Heusler InZrPd2; r2SCAN; net magnetic moment: 0.00 μB per atom
rhombohedral AgCs2SbF6 (R3m); r2SCAN+rVV10; volume: 19.4 Å³ per atom
monoclinic Ta2PdSe6 (C2/m); r2SCAN+rVV10; density: 7.79 g/cm³; energy above competing phases: -14 meV/atom; cohesive energy: 4.93 eV/atom; states at Fermi level: 0.14 per eV per atom
tetragonal MoMgSr2O6 (I4/m); r2SCAN+rVV10; volume: 12.2 Å³ per atom [experiment: MoMgSr2O6 (P-1): volume = 12.29 Å³/atom (diffraction)]